Simulation summary

At the MACE-MPA-0 (machine-learned potential) level, HfSi3C2Ge2 (P3m1) shows a V/N of 15.1 Å^3/atom. According to DFT (PBE), rhombohedral Rh2O3 (R-3c) has an electron effective mass of 2.64 mₑ. At the DFT-LDA level, fluorite-type LaH2 (Fm-3m) shows an elastic stiffness coefficient c44 of 47.51 GPa, an isotropic Poisson ratio (VRH) of 0.299, an isotropic aggregate VP of 4.551 km s⁻¹, a vt (polycrystal) of 2.437 km s⁻¹ and a Debye temperature from elastic constants of 333.7 K. In the lab, it shows a Debye temperature of 348 K (calorimetric, low-temperature heat capacity). At the PET-OMAD-S (machine-learned potential) level, tetragonal ordered Hf0.5Ti0.5O2 (P-42_1m) (+1% uniaxial strain along [100]) shows a V/N of 11.4 Å^3/atom. According to DFT (PBE), zinc-blende BeSe (F-43m) has a static dielectric constant of 7.8. At the DFT (PBE) level, Ba2LaNbO6 (C2/m) (-1.2% biaxial strain in the (001) plane) shows an electron effective mass of 0.80 mₑ. At the DFT-LDA level, rhombohedral ordered LiTa0.5Nb0.5O3 (R-3) (-3.6% uniaxial strain along [0001]) shows an electron effective mass of 0.60 mₑ. At the r²SCAN+rVV10 level, GeSb2Te4 (R-3m) (+1% uniaxial strain along [1-100]) (remark: doubtful) shows a density of states N(E) averaged over approximately EF ± 0.2 eV of 0.313 states/eV per atom. At the r2SCAN meta-GGA level, tetragonal ordered Ta0.5Nb0.5Ir (P4/mmm) (-1.6% biaxial strain in the (001) plane) shows a V/N of 15.6 Å^3/atom. According to HSE06@PBE, trigonal HfGe2SiO8 (P3) has a calculated electronic band gap of 6.10 eV. At the DFT (PBE) level, a free-standing 2D crystal of As2ScSbSe2Te4 (remark: doubtful) shows an electron affinity of 4.80 eV. According to DFT-LDA, Ti2SeS (Imm2) (+0.75% biaxial strain in the (100) plane) has a calculated electronic band gap of 0.00 eV. According to HSE06@PBE, Cs2Ag4Cl4IBr (Pm) (-2.4% uniaxial strain along [001]) has a calculated electronic band gap of 3.34 eV. At the PET-OMAD-S (machine-learned potential) level, Al4P3As (Amm2) shows a Voigt–Reuss–Hill shear modulus of 40.35 GPa and a Young's modulus (Voigt–Reuss–Hill average) of 103.4 GPa. At the DFT (PBEsol) level, MnP-type FeP (Pnma) (+3% biaxial strain in the (010) plane, other dimensions held) shows a ⟨dNN⟩ of 2.248 angstrom, a shortest P–neighbor distance in the first coordination shell of 2.248 angstrom and a largest P–ligand distance in the first coordination shell of 2.654 angstrom. According to DFT (PBE), cubic YRuBi (F-43m) has a bulk modulus of 90 GPa. According to PW91, rhombohedral Ru2RhNiAl4 (R-3m) has an E_form of -0.81 eV atom⁻¹. According to TPSS, ReSTe (P-6m2) has a density of states N(E) averaged over approximately EF ± 0.2 eV of 0.859 states/eV per atom. According to PET-OMat-S+D3(BJ) (machine-learned potential), tetragonal Sc2YAlN4 (P4/mmm) has a bulk modulus of 187 GPa. At the optB88-vdW level, rhombohedral TlAlSSe (R3m) (+0.75% biaxial strain in the (0001) plane) shows a lowest zone-centre optic mode frequency (negative when imaginary) of 44.54 1/cm. According to r2SCAN meta-GGA, kesterite Cu2ZnSnS4 (-2.4% biaxial strain in the (001) plane) has a lattice parameter along the a axis of 5.283 angstrom, a c of 11.14 angstrom, a mass per unit volume of 4.693 g/cm^3, a ⟨dNN⟩ of 2.308 angstrom, a shortest S–neighbor distance in the first coordination shell of 2.284 angstrom and a largest S–ligand distance in the first coordination shell of 2.427 angstrom. As measured, unstrained Cu2ZnSnS4 (tetragonal, I-4) has a = 5.436 Å and a density of 4.61 g/cm³. At the PET-OMat-S (machine-learned potential) level, orthorhombic ZrSi2O6 (C222) (-2% uniaxial strain along [010]) shows a V/N of 17.3 Å^3/atom. According to PW91, Pb2CGe (Pmn21) has a density of states N(E) averaged over approximately EF ± 0.2 eV of 0.124 states/eV per atom. At the DFT-LDA level, trigonal VMo2S3Se3 (P3m1) (on the lattice of NbMo2S3Se3) shows a density of states N(E) averaged over approximately EF ± 0.2 eV of 0.321 states/eV per atom, a DOS spin polarization near EF of -19.59 % and a max. atomic spin moment ms of 0.406 μ_B. At the DFT (PBE) level, orthorhombic GaAlS3 (Pmn2_1) shows an E_form of -0.79 eV atom⁻¹. According to SevenNet-0+D3(BJ) (machine-learned potential), YAl2N3 (Cmc21) (-1% uniaxial strain along [010]) has a strain energy per atom of 0.580 meV atom⁻¹ and a σ (uniaxial, tension positive) of -1.496 GPa. At the DFT (PBEsol) level, tetragonal TeMoO6 (P4mm) shows a mass per unit volume of 4.855 g/cm^3, a ⟨dNN⟩ of 1.850 angstrom, a lattice parameter along the a axis of 5.330 angstrom, a c of 3.846 angstrom and a ⟨d⟩ from the Te site to its 5 NNs of 1.903 angstrom. At the PET-OMAD-S (machine-learned potential) level, trigonal Ga3PAs2 (P3m1) (P3m1 order with 17% unlike pairs) shows an energy per atom referenced to the P3m1-ordered phase with 33% unlike pairs of 0.108 meV atom⁻¹. According to WC, monoclinic LuYTa2O8 (P2) (remark: doubtful: it includes the strain energy of another functional's geometry) has an E_form of -3.31 eV atom⁻¹. At the DFT-LDA level, anti-Ruddlesden-Popper Ca4P2O (+1.5% biaxial strain in the (110) plane) (remark: without LO-TO splitting) shows a highest phonon wavenumber at q = 0 (without LO–TO splitting) of 478 1/cm. According to DFT (PBEsol), monoclinic AgFeS2O8 (C2/m) has a ⟨d⟩ from the Ag site to its 2 NNs of 2.235 angstrom. At the r2SCAN meta-GGA level, monoclinic MoTiCr2N4 (P2/m) (remark: doubtful) shows a density of states N(E) averaged over approximately EF ± 0.2 eV of 0.406 states/eV per atom, a DOS spin polarization near EF of 36.74 % and a max. atomic spin moment ms of 2.666 μ_B.